## Ir4 P2 Sb2 Sc1 Ta2 Y1 (Pm, no. 6)
HSE results
density: 11.32 g/cm^3
mean NN distance: 2.555 Å
unit-cell parameter a: 6.088 Å
lattice parameter b: 4.329 Å
c: 8.743 Å
conventional unit-cell parameter β: 90.26 degrees

## Au4 Ca1 Sc1, (110) film, with a thickness of about 10 Å
TM results
electronic DOS in a window of about ±0.2 eV centered on the Fermi energy: 0.559 states/eV per atom

## In1 Mg14 Sn1 (P4/mmm, no. 123), neutral V(Mg) center (site 1 of 5), supercell of 32 atoms
r²SCAN results
remark: doubtful
electronic DOS in a window of about ±0.4 eV centered on the Fermi energy: 0.363 states/eV per atom

## Mo3 Nb2 Ti1 (P4/mmm, no. 123), (101) slab, d_slab = 12.0 Å
HSE results
vacuum work function: 3.58 eV

## Al2 Hf1 Pd4 Ti1 (P-6m2, no. 187)
GGA-PBEsol results
atomic volume: 16.0 Å³/atom

## Ba2 Cl6 Sr1 (Immm, no. 71), (110) slab, d_slab = 8.2 Å
HSE results
electron affinity χ: 1.50 eV

## Au3 Ca2 Ga4 In1 (P-4m2, no. 115), Al(In) center, substitution level 1/4
HSE results
substitution energy: -0.21 eV

## Ga1 In3 Mg12 (P4/mmm, no. 123)
HSE results
remark: doubtful
electronic DOS in a window of about ±0.4 eV centered on the Fermi energy: 0.332 states/eV per atom

## AuCu3-type YbSn3, (111) slab, d_slab = 10.7 Å
r2SCAN+D3(BJ) results
electronic DOS in a window of about ±0.2 eV centered on the Fermi energy: 0.378 states/eV per atom

## Li2 Mn1 Se4 Zr1 (P2/m, no. 10), neutral V(Zr) center, supercell of 32 atoms
DFT-LDA results
remark: not the ground state
electronic DOS in a window of about ±0.4 eV centered on the Fermi energy: 0.288 states/eV per atom
near-EF spin polarization: 79.79 %
net μ_spin per cell: 16.01 μ_B
maximum spin magnetic moment on a single atom: 3.919 μ_B

## ZrTaNb2 (P4/mmm)
HSE results
electronic DOS in a window of about ±0.4 eV centered on the Fermi energy: 1.183 states/eV per atom
shear modulus (VRH average): 36.82 GPa
aggregate Young's modulus Y (VRH): 101.8 GPa
C11: 218.2 GPa
C12: 105.3 GPa
C13: 117.8 GPa

## Cl2 Co1 O8, sheet
HSE results
E_vac − E_VBM: 9.35 eV

## P4 S1 Sc8 Se3 (Fmm2, no. 42)
HSE results
atomic volume: 19.1 Å³/atom

## Ca1 Ge2 Pd1 Ru1 (I-4m2, no. 119)
r²SCAN results
unit-cell parameter a: 4.154 Å
c: 10.52 Å

## thortveitite-type manganese pyrovanadate
HSE results
maximum spin magnetic moment on a single atom: 4.383 μ_B
lab value: Mn2V2O7 (alpha, triclinic, P-1): ordered moment = 5.19 μB (single crystal, for Mn, 4 K, single-crystal neutron diffraction refinement)

## Bi1 Cr1 F6 (R-3, no. 148), neutral Cr(i) center, supercell of 32 atoms
DD-PBE0 results
remark: doubtful: the run may have ended in a false, metastable or unconverged electronic or spin state
calculated largest Eg near the Fermi energy: 2.608 eV
calculated energy gap between occupied and unoccupied states: 0.000 eV

## S7 Se1 Sn2 Ta2 (P3m1, no. 156), P(S) center (site 1 of 7), substitution level 1/28
rVV10 results
electronic DOS in a window of about ±0.4 eV centered on the Fermi energy: 0.363 states/eV per atom

## platinum(II) sulfide (P42/mmc, no. 131), Nb(Pt) center, substitution level 1/16
DFT-LDA results
remark: doubtful: it includes the strain energy of another functional's geometry
substitution energy: 0.98 eV

## Ga1 In3 Se4 (Pm, no. 6), sheet, 2L
rev-vdW-DF2 results
electron effective mass: 0.14 m₀

## Ruddlesden–Popper Sr3V2O7, Br(O) center (site 2 of 3), substitution level 1/28
r²SCAN results
remark: doubtful: the cells may be in different spin or electronic states, so their differences needn't come from the stated change
unit-cell parameter a: 3.878 Å
c: 20.57 Å
relative change in volume per atom: 5.104 %

## LuAuSi (P-6m2), Ge substituting for Si, 1 in 8
HSE results
substitution energy: 0.01 eV

## Ag2InBS4 (I-4)
GGA-PBEsol results
calculated energy band gap: 0.96 eV

## Cd1 S2 Te2 Zn3 (Pm, no. 6), neutral V(S) center (next to 2 Cd and 2 Zn), supercell of 32 atoms
HSE results
calculated largest Eg near the Fermi energy: 1.524 eV
calculated energy gap between occupied and unoccupied states: 1.524 eV

## Mg4IrCu2, (0001) film, about 14 Å thick (on the ordered crystal's own axes), with In for the outermost Mg
r²SCAN results
electronic DOS in a window of about ±0.2 eV centered on the Fermi energy: 0.418 states/eV per atom

## Bi3 Ca2 In2 (C2/m, no. 12), (110) slab, d_slab = 8.7 Å
HSE results
calculated energy band gap: 0.00 eV

## Ag2 Cu7 (I4/mmm, no. 139), (110) slab, d_slab = 7.7 Å
HSE results
electronic DOS in a window of about ±0.2 eV centered on the Fermi energy: 0.221 states/eV per atom

## Cr1 Ni1 Pd1 Pt1 (F222, no. 22), neutral V(Ni) center, relative to the pure elements, supercell of 32 atoms
GGA-PBEsol results
ΔEf: 1.28 eV

## Cl6 Cr2 In1 (P-31m, no. 162), (11-20) slab, d_slab = 12.4 Å
HSE results
E_vac − E_VBM: 6.89 eV

## Ni5 Ta1 (F-43m, no. 216), neutral Ni(Ta) center, supercell of 24 atoms
DFT-LDA results
remark: doubtful
net μ_spin per cell: 0.013 μ_B
maximum spin magnetic moment on a single atom: 0.004 μ_B

## MAX-phase Ta2GaC, Co(Ta) center, substitution level 1/16
HSE12 results
electronic DOS in a window of about ±0.4 eV centered on the Fermi energy: 0.248 states/eV per atom

## Al1 Au5, (10-10) film, t_film ≈ 13 Å, surface ∥ parent {11-20}_hex
HISS results
calculated energy band gap: 0.00 eV

## Ti6WAl5 (Cmmm)
EAM (force field) results
remark: doubtful: it relaxed to a cell whose proportions differ from the given one's by over 8%
bulk modulus B: 66 GPa